Within r2SCAN meta-GGA, the tin zinc fluoride SnZn2F6 (space group P-62m) (remark: doubtful) is found to have a harmonic mean of the directional hole effective masses of 2.347 m_e.

Within DFT (PBEsol), chalcopyrite GaCuS2 (space group I-42d) (+0.75% uniaxial strain along [100]) is found to have a harmonic mean of the directional hole effective masses of 0.343 m_e, a strain energy of 0.189 meV atom⁻¹ and a stress along the uniaxial loading direction (positive for tension) of 0.488 GPa. In experiments on unstrained GaCuS2 (I-42d), the hole mass is 0.69 m_e (single crystal, Hall-effect analysis).

Within GLLB-SC, ZnCd5SSe5 (space group P3m1) (-1% biaxial strain in the (0001) plane) is found to have a harmonic mean of the directional hole effective masses of 0.304 m_e.

B2PAs (space group R3m) (-1.2% biaxial strain in the (10-10) plane) was studied in r2SCAN-L, where its harmonic mean of the directional hole effective masses equals 0.257 m_e, its strain energy equals 4.758 meV atom⁻¹ and its avg. in-plane stress (+ = tension) equals -4.882 GPa.

C6H6Se6 (space group P21/c) (on the lattice of C6H6S6) was studied in PBEsol+D3, where its harmonic mean of the directional hole effective masses equals 1.350 m_e.

Within DFT (PBEsol), the sodium lithium selenide NaLiSe (space group Cmme) is found to have a harmonic mean of the directional hole effective masses of 0.685 m_e, a Hill-averaged shear modulus GH of 7.87 GPa, a VRH-averaged elastic modulus E of 21.01 GPa, an isotropic Poisson ratio (VRH) of 0.335 and a longitudinal sound velocity vl (polycrystalline) of 3.672 km s⁻¹.

Within rev-vdW-DF2, the hafnium zirconium selenide HfZr2Se6 (space group P-31c) (remark: doubtful: the gap is so narrow that the bands may be inverted) is found to have a harmonic mean of the directional hole effective masses of 0.413 m_e.

Within SOGGA, hexagonal WO3 (space group P6/mmm) (remark: doubtful) is found to have a harmonic mean of the directional hole effective masses of 1.854 m_e.